We ran Slack's formula on r2SCAN's elastic constants on Mg2AsN3 [Cmc21, #36] and found that its κ_lat at room temperature from Slack's equation is 13.7 W m⁻¹ K⁻¹.

We ran Slack's formula on r2SCAN's elastic constants on CaHgO2 (calcium mercury oxide) [R-3m, #166] and found that its κ_lat at room temperature from Slack's equation is 0.5 W m⁻¹ K⁻¹.

When MgBe2Se3 (magnesium beryllium selenide) [Cmc21, #36] is calculated with Slack's formula on r2SCAN's elastic constants, the κ_lat at room temperature from Slack's equation is 4.8 W m⁻¹ K⁻¹.

We ran Slack's formula on r2SCAN's elastic constants on SrY2O4 [Pnma] and found that its κ_lat at room temperature from Slack's equation is 6.1 W m⁻¹ K⁻¹. In the lab, SrY2O4 (Pnma) shows a thermal conductivity of 7.6 W/(m K) (polycrystal, 300 K, 98.8% dense, laser flash).

When tetraindium tritelluride [Pnnm, #58] is calculated with Slack's formula on r2SCAN+rVV10's elastic constants, the κ_lat at room temperature from Slack's equation is 0.9 W m⁻¹ K⁻¹.

We ran Slack's formula on r2SCAN's elastic constants on gadolinium hafnate [Fd-3m, #227] and found that its κ_lat at room temperature from Slack's equation is 9.6 W m⁻¹ K⁻¹. In the lab, it shows a thermal conductivity of 1.8 W/(m K) (polycrystal, 295 K).

When scandium tellurate [P42/mnm, #136] is calculated with Slack's formula on r2SCAN's elastic constants, the κ_lat at room temperature from Slack's equation is 11.0 W m⁻¹ K⁻¹.

We ran Slack's formula on r2SCAN+rVV10's elastic constants on CaBeSn2As4 (calcium beryllium tin arsenide) [I-4, #82] and found that its κ_lat at room temperature from Slack's equation is 0.749 W m⁻¹ K⁻¹.

When aluminium arsenite [R-3, #148] is calculated with Slack's formula on r2SCAN+rVV10's elastic constants, the κ_lat at room temperature from Slack's equation is 2.5 W m⁻¹ K⁻¹.

We ran Slack's formula on r2SCAN's elastic constants on BiGaTeO6 [P312, #149] and found that its κ_lat at room temperature from Slack's equation is 7.7 W m⁻¹ K⁻¹.

We ran Slack's formula on r2SCAN's elastic constants on Ga4GeSb2Te [I-4, #82] and found that its κ_lat at room temperature from Slack's equation is 7.2 W m⁻¹ K⁻¹.

We ran Slack's formula on r2SCAN's elastic constants on BaTi(PO4)2 [C2/c, #15] and found that its κ_lat at room temperature from Slack's equation is 4.36 W m⁻¹ K⁻¹.

When Al5Sb3Te3 [Pmm2] is calculated with Slack's formula on r2SCAN's elastic constants, the κ_lat at room temperature from Slack's equation is 3.2 W m⁻¹ K⁻¹.

We ran Slack's formula on r2SCAN's elastic constants on Al4TiO8 (aluminum titanium oxide) [C2/m, #12] and found that its κ_lat at room temperature from Slack's equation is 20.0 W m⁻¹ K⁻¹.

We ran Slack's formula on r2SCAN's elastic constants on B2AsP [P-4m2] and found that its κ_lat at room temperature from Slack's equation is 185.6 W m⁻¹ K⁻¹.

When BeSnAsP [Cc, #9] is calculated with Slack's formula on r2SCAN's elastic constants, the κ_lat at room temperature from Slack's equation is 14.2 W m⁻¹ K⁻¹.

We ran Slack's formula on r2SCAN's elastic constants on Mg2GaCr3S8 (magnesium gallium chromium sulfide) [R-3m, #166] and found that its κ_lat at room temperature from Slack's equation is 3.46 W m⁻¹ K⁻¹.

We ran Slack's formula on r2SCAN's elastic constants on Mg2ZnS3 (magnesium zinc sulfide) [Cmc21, #36] and found that its κ_lat at room temperature from Slack's equation is 2.16 W m⁻¹ K⁻¹.

We ran Slack's formula on r2SCAN's elastic constants on Cu2CdSn3S8 (copper cadmium tin sulfide) [R-3m, #166] and found that its κ_lat at room temperature from Slack's equation is 1.8 W m⁻¹ K⁻¹.

When Al2SbP [I-42d, #122] is calculated with Slack's formula on r2SCAN+rVV10's elastic constants, the κ_lat at room temperature from Slack's equation is 9.26 W m⁻¹ K⁻¹.

When Mn3Ga2O8 (manganese gallium oxide) [C2/m, #12] is calculated with Slack's formula on r2SCAN+U's elastic constants, the κ_lat at room temperature from Slack's equation is 6.7 W m⁻¹ K⁻¹.

When wolframite-type magnesium tungsten oxide [P2/c, #13] is calculated with Slack's formula on r2SCAN+U's elastic constants, the κ_lat at room temperature from Slack's equation is 6.8 W m⁻¹ K⁻¹.

When TmCuO2 (thulium copper oxide) [R-3m, #166] is calculated with Slack's formula on r2SCAN's elastic constants, the κ_lat at room temperature from Slack's equation is 3.5 W m⁻¹ K⁻¹.

When orthorhombic calcium hafnium oxide is calculated with Slack's formula on r2SCAN's elastic constants, the κ_lat at room temperature from Slack's equation is 12.39 W m⁻¹ K⁻¹.